DFT results

| compound | symmetry | system | theory | remark | result | observed |
|---|---|---|---|---|---|---|
| Sc2InAlN4(11-20) | P3m1 | 8.7 Å thick film | PBE | - | calculated min. direct gap 1.418 eV | - |
| InGaTe2 | P63mc | - | SevenNet-0+D3(BJ) (machine-learned potential) | - | cell volume per atom 32.8 Å³ per atom | - |
| TiSi2-type titanium digermanide(1 0 0) | - | 3.7 Å thick film | PET-OMat-S (machine-learned potential) | - | surface energy 1.34 J/m^2 | - |
| ReFe3(0001) | P63/mmc | 6.0 Å thick film | r2SCAN | doubtful | DOS within ~0.2 eV of E_F 1.046 states/eV per atom | - |
| copper indium diselenide(11-20) | R3m | 6.1 Å thick film | r2SCAN | - | valence band maximum below the vacuum level 4.95 eV | CuInSe2 (I-42d): ionisation energy 5.65 eV (single crystal, (011) face, photoelectron spectroscopy) |
| SbGaSe2Te | Cm | sheet, 2 layers | PBEsol+D3(BJ) | doubtful | DOS within ~0.2 eV of E_F 0.166 states/eV per atom | - |
| WZ indium phosphide(10-10) | - | 14.4 Å thick film | PBEsol | - | average nearest-neighbor distance ⟨d_NN⟩ 2.512 Å; distance between the top and bottom atomic planes of the slab 12.51 Å; shortest interatomic distance 2.443 Å | - |
| Cu2InGaO4 | P-3m1 | - | PBEsol | - | lowest zone-centre optic mode frequency (negative when imaginary) 39.72 cm⁻¹ | - |